formula & symmetry & system & theory & remark & result & observed \\
\hline
Al3NO3 & No. 166 & - & r2SCAN & - & volume 9.1 Å³/atom & - \\
BaSrCrTaO6 & No. 216 & at p = 8 GPa & HSE06 & not the ground state; without LO-TO splitting & highest zone-center phonon frequency 895 cm-1 & - \\
VSi2 & No. 70 & - & SevenNet-l3i5 (machine-learned potential) & - & volume 12.7 Å³/atom & VSi2 (P6422): volume 12.82 Å³/atom (diffraction) \\
Ti2TaPb & No. 123 & - & HSE06 & doubtful: it includes the strain energy of another functional's geometry & formation energy -0.10 eV/atom & - \\
Ag2InBS4 & No. 82 & - & PBEsol & - & hole mass (harmonic mean over directions) 0.708 m_e; shear modulus (Hill average) 19.87 GPa; Young's modulus (Hill average) 54.99 GPa; elastic constant C11 100.8 GPa; elastic constant C12 68.76 GPa & - \\
Nb3CuAu2Zn6 & No. 65 & - & CHGNet 0.3.0 (machine-learned potential) & - & volume 15.7 Å³/atom & - \\
NaAg4Br5 & No. 139 & - & GFN1-xTB (tight binding) & without LO-TO splitting & highest zone-center phonon frequency 170 cm-1 & - \\
K2CaCdBiSb & No. 24 & - & PET-MAD-S 1.6 (machine-learned potential) & - & volume 35.6 Å³/atom & - \\
Sr2RuH6 & No. 225 & ε_biax = +3% in the (001) plane, all other strains zero & PBEsol & - & lowest optical phonon at the zone centre (negative if imaginary) 120.8 cm⁻¹; mean electronic relative permittivity 4.361; long-wavelength refractive index (mean over directions) 2.088; birefringence (extraordinary less ordinary index) -0.008 & - \\
KYSSe & No. 160 & - & TPSS & - & mean electron effective mass 0.57 m_e & - \\
PtNi3O6 & No. 146 & +2% biaxial strain parallel to (0001) & r²SCAN+rVV10 & - & net magnetic moment 0.00 μB/atom & - \\
Mo5Sn & No. 65 & - & LDA & - & density of states within about 0.2 eV of the Fermi level 0.923 states/eV per atom & - \\
ScIn3GaN5 & R3m & - & PET-MAD-S 1.6+D3(BJ) (machine-learned potential) & - & volume 14.4 Å³/atom & - \\
BaMgAg2Au & No. 44 & - & PET-MAD-S 1.6 (machine-learned potential) & - & formation energy -0.37 eV/atom & - \\
geikielite (MgTiO3) & No. 148 & +2% biaxial strain parallel to (11-20) & BEEF-vdW & - & energy relative to the unstrained cell 6.954 meV/atom; mean in-plane stress, positive in tension 5.375 GPa & - \\
CdZrAg & No. 194 & - & PBEsol & - & phonon-limited resistivity at 300 K 29.5 μΩ cm & - \\
Pt5Au & No. 189 & - & HSE06 & - & calculated band gap 0.00 eV & - \\
BaSr2Zn3O6 & No. 5 & at p = 4.5 GPa & rigid-ion Morse (force field) & - & volume 15.0 Å³/atom & - \\
Y3Sc5O4 & C2 & - & LDA & doubtful: it includes the strain energy of another functional's geometry & energy of mixing from Sc2O and Y2O in the I41/amd structure 47.52 meV/atom & - \\
diamond cubic Si & No. 227 & - & M06-SX & - & calculated band gap 0.94 eV & band gap 1.12 eV (adamantine, 300 K) \\
Ba2CdTeO6 & No. 148 & +3.6% biaxial strain parallel to (0001) & r2SCAN & - & energy relative to the unstrained cell 23.92 meV/atom; mean in-plane stress, positive in tension 7.025 GPa & - \\
CsH2N & No. 11 & - & r2SCAN & - & volume 17.9 Å³/atom & - \\
Ga3AlN4 & No. 6 & - & MACE-MPA-0 (machine-learned potential) & - & volume 11.4 Å³/atom & - \\
Ta2MoAu & No. 225 & - & EAM (force field) & without LO-TO splitting & highest zone-center phonon frequency 150 cm-1 & - \\
NaBeSb & No. 187 & - & r2SCAN & - & density 3.579 g/cm³; mean distance to the nearest neighbour 2.724 Å; lattice constant a 4.144 Å; lattice constant c 4.795 Å; mean distance from the Na site to its 12 nearest neighbours 3.387 Å & NaBeSb (Ni2In type, P63/mmc): density 3.71 g/cm³ (directly measured density) \\
Mg3Cu2In & No. 123 & ε_biax = +1.5% in the (001) plane, all other strains zero & PBEsol & doubtful: the k-mesh, or the interpolation on it, may be too coarse & energy relative to the unstrained cell 3.747 meV/atom; mean in-plane stress, positive in tension 1.851 GPa & - \\
K4CuP2S8 & No. 2 & - & PBEsol & - & shear modulus (Hill average) 7.59 GPa; Young's modulus (Hill average) 19.46 GPa; largest spin moment on one atom 0.340 μB; Poisson's ratio (Hill average) 0.281; longitudinal speed of sound in a polycrystal 3.261 km/s; transverse speed of sound in a polycrystal 1.800 km/s & - \\
TaNb5C6 & No. 174 & - & r2SCAN & doubtful: the cell and its end members may not have kept one structure & energy of mixing from TaC and NbC in the P-62m structure -11.30 meV/atom & - \\
Rb2CrBr4 & No. 139 & at the lattice parameters of Rb2CrCl4 & HSE06 & without LO-TO splitting & highest zone-center phonon frequency 241 cm-1 & - \\
Pb4ZnCuO6 & No. 12 & - & AM05 & doubtful: the run may have ended in a false, metastable or unconverged electronic or spin state & density of states within about 0.4 eV of the Fermi level 0.242 states/eV per atom; largest spin moment on one atom 0.000 μB & - \\
HfZrC & Pmn21 & - & PET-OMat-S (machine-learned potential) & without LO-TO splitting & highest zone-center phonon frequency 591 cm-1 & - \\
Cu2Al & No. 225 & - & HSE06 & - & volume 15.3 Å³/atom & - \\